{"formula": "ordered In0.5Ga0.5P0.5Sb0.5", "sg": "P3m1, trigonal", "case": "+2.25% shear strain between [0001] and [1-100]", "xc": "HISS", "calculated smallest direct gap [eV]": 0.930, "energy relative to the unstrained cell [meV/atom]": 1.297, "shear stress [GPa]": 0.693}
{"formula": "NaLuO2", "sg": "P63/mmc, hexagonal", "xc": "vdW-DF-cx", "calculated smallest direct gap [eV]": 3.491}
{"formula": "SnCdSeTe", "sg": "P63mc, hexagonal", "xc": "SCAN", "calculated smallest direct gap [eV]": 0.578}
{"formula": "ordered AgIn0.5Ga0.5Se0.5Te1.5", "sg": "P1, triclinic", "case": "at 6 GPa", "xc": "r²SCAN+D4", "calculated smallest direct gap [eV]": 1.124}
{"formula": "Ga2AlN3", "sg": "Imm2, orthorhombic", "case": "-1% biaxial strain in the (001) plane", "xc": "AM05", "calculated smallest direct gap [eV]": 2.531, "expt.": "Ga2AlN3 (alloy, P63mc): band gap = 4.09 eV (film, photoluminescence peak)"}
{"formula": "CdI2-type HfS2", "case": "+1.5% uniaxial strain along [11-20]", "xc": "r²SCANh", "calculated smallest direct gap [eV]": 2.745}
{"formula": "AgAlS2", "sg": "Pna21, orthorhombic", "case": "at 6 GPa", "xc": "DFT (PBEsol)", "calculated smallest direct gap [eV]": 2.209, "expt.": "AgAlS2 (I-42d) at ambient pressure: band gap = 3.19 eV (single crystal, 300 K, thermoreflectance)"}
{"formula": "KLiGeF6", "sg": "P312, trigonal", "xc": "RS-DDH", "calculated smallest direct gap [eV]": 12.66}
{"formula": "YGa3N4", "sg": "R3m, rhombohedral", "xc": "HSE06 hybrid DFT", "calculated smallest direct gap [eV]": 2.543}
{"formula": "Rb2NaInF6", "sg": "I4/m, tetragonal", "case": "+1.2% biaxial strain in the (110) plane", "xc": "HSE06 hybrid DFT", "calculated smallest direct gap [eV]": 7.691}
{"formula": "AlBN2", "sg": "Cm, monoclinic", "xc": "r²SCAN+rVV10", "calculated smallest direct gap [eV]": 4.083}
{"formula": "ordered In0.25Ga0.75P0.75Sb0.25", "sg": "P3m1, trigonal", "xc": "HSE06 hybrid DFT", "calculated smallest direct gap [eV]": 0.328}